Calculated properties

anisotropic Eliashberg theory in r2SCAN gives Sb1 Sc2 Te1 (P63/mmc, hexagonal) a superconducting temperature by anisotropic Eliashberg theory in r2SCAN of 0.0 K.
anisotropic Eliashberg theory in r2SCAN predicts that C1 Ni1 Y1 (P42/mmc, tetragonal) has a superconducting temperature by anisotropic Eliashberg theory in r2SCAN of 0.0 K.
anisotropic Eliashberg theory in r2SCAN gives Lu1 Pt5 (Cmmm, orthorhombic) a superconducting temperature by anisotropic Eliashberg theory in r2SCAN of 0.9 K.
anisotropic Eliashberg theory in r2SCAN gives Ni4 Si1 (I4/m, tetragonal) a superconducting temperature by anisotropic Eliashberg theory in r2SCAN of 0.0 K.
anisotropic Eliashberg theory in r2SCAN gives Ti4WC5 (I4/m) a superconducting temperature by anisotropic Eliashberg theory in r2SCAN of 3.1 K.
anisotropic Eliashberg theory in r2SCAN predicts that C1 Ru1 V2 (P63/mmc, hexagonal) has a superconducting temperature by anisotropic Eliashberg theory in r2SCAN of 5.7 K.
anisotropic Eliashberg theory in r2SCAN predicts that Ba4Ag3Zn (Pmm2) has a superconducting temperature by anisotropic Eliashberg theory in r2SCAN of 0.2 K.
anisotropic Eliashberg theory in r2SCAN predicts that Hf1 Si2 Ta3 (Fmm2, orthorhombic) has a superconducting temperature by anisotropic Eliashberg theory in r2SCAN of 0.7 K.
anisotropic Eliashberg theory in r2SCAN gives Ba1 Pb6 Sn2 (P4/mmm, tetragonal) a superconducting temperature by anisotropic Eliashberg theory in r2SCAN of 3.1 K.
anisotropic Eliashberg theory in r2SCAN gives In3HfO6 (R-3) a superconducting temperature by anisotropic Eliashberg theory in r2SCAN of 5.2 K.
anisotropic Eliashberg theory in r2SCAN gives Cu6 Ge1 Zn2 (Cmcm, orthorhombic) a superconducting temperature by anisotropic Eliashberg theory in r2SCAN of 0.0 K.
anisotropic Eliashberg theory in r2SCAN predicts that 1H-CaAlSi (P-6m2) has a superconducting temperature by anisotropic Eliashberg theory in r2SCAN of 5.5 K. Measurements on it find a superconducting temperature of 6.5 K (by susceptibility, resistivity and heat capacity, on a single crystal).